Simulation summary

* cubic cesium lead chloride (space group No. 221), cell and ions relaxed in r2SCAN+rVV10: r2SCAN with spin-orbit coupling calculated direct band gap 1.07 eV
* magnesium tetraboride (space group No. 62): HSE06+D3 calculated direct band gap 1.22 eV
* beta-SrCN2 (space group R-3m), on the r2SCAN structure: HISS calculated direct band gap 5.91 eV
* tetragonal scheelite BVO (space group No. 88), r2SCAN-optimized structure: B3LYP calculated direct band gap 3.73 eV
* ScSI (space group No. 59), cell and ions relaxed in r2SCAN+rVV10: an optimally tuned hybrid with spin-orbit coupling calculated direct band gap 3.57 eV
* lead chromate (space group No. 14), r2SCAN-optimized structure: an optimally tuned hybrid with spin-orbit coupling calculated direct band gap 3.15 eV; vs experimental value: band gap 2.3 eV
* BaHgSe2 (space group No. 26), cell and ions relaxed in r2SCAN+rVV10: an optimally tuned hybrid with spin-orbit coupling calculated direct band gap 1.90 eV; vs experimental value: band gap 1.56 eV (optical diffuse reflectance spectroscopy)
* rock-salt CaO (space group Fm-3m): r2SCAN0 calculated direct band gap 6.85 eV; vs experimental value: smallest direct gap 6.88 eV (NaCl structure, 2 K, at X)
* double perovskite strontium yttrium tantalate: r2SCAN0 calculated direct band gap 6.70 eV; vs experimental value: band gap 4.7 eV (powder, diffuse reflectance)
* CsCl-type cesium auride (space group No. 221): r2SCAN+rVV10 calculated direct band gap 1.67 eV
* CsSmGeSe4 (space group No. 19), cell and ions relaxed in r2SCAN+rVV10: CAM-B3LYP (remark: 4f levels left out) calculated direct band gap 5.28 eV; vs experimental value: band gap 2.2 eV (orthorhombic)
* Cs2Hg6S7 (space group No. 102), cell and ions relaxed in r2SCAN+rVV10: PBE0 calculated direct band gap 2.16 eV; vs experimental value: band gap 1.61 eV
* CuP2 (space group P21/c), on the r2SCAN structure: LC-ωPBE calculated direct band gap 6.12 eV
* MnAl2O4 spinel (space group Fd-3m): vdW-DF2 calculated direct band gap 2.33 eV
* wittichenite BiCu3S3, r2SCAN-optimized structure: DD-r2SCANH with spin-orbit coupling calculated direct band gap 1.28 eV; vs experimental value: BiCu3S3 (P212121): smallest direct gap 1.18 eV (film, 80 K, optical absorption onset)
* α-rhodium(III) oxide, r2SCAN-optimized structure: B3LYP calculated direct band gap 2.99 eV; vs experimental value: Rh2O3 (III, Pbca): band gap 1.2 eV
* ilmenite NaBiO3 (space group R-3): optB86b-vdW calculated direct band gap 1.29 eV
* o-silicon phosphide, cell and ions relaxed in r2SCAN+rVV10: QSGW with the vertex calculated direct band gap 2.28 eV; vs experimental value: band gap 1.71 eV
* demicheleite-(Br) (bismuth sulfobromide) (space group No. 62), cell and ions relaxed in r2SCAN+rVV10: G0W0@r2SCAN calculated direct band gap 3.02 eV; vs experimental value: BiSBr (Pnma): smallest direct gap 2.25 eV (nanostructure, optical absorption)
* SiP2O7 (space group Pa-3): LAK calculated direct band gap 6.66 eV
* Tl2TeI6 (space group No. 14): r2SCANh calculated direct band gap 2.43 eV; vs experimental value: optical gap 1.47 eV (optical)
* cubic cesium tin trichloride: HSEsol calculated direct band gap 1.06 eV; vs experimental value: optical gap 2.83 eV (at room temperature, by diffuse reflectance, on a powder)
* witherite (barium carbonate) (space group No. 62): PBE0 calculated direct band gap 7.05 eV
* TlPbI3 (space group Cmcm): HSE06+D3 calculated direct band gap 2.76 eV; vs experimental value: band gap 2.25 eV (single crystal)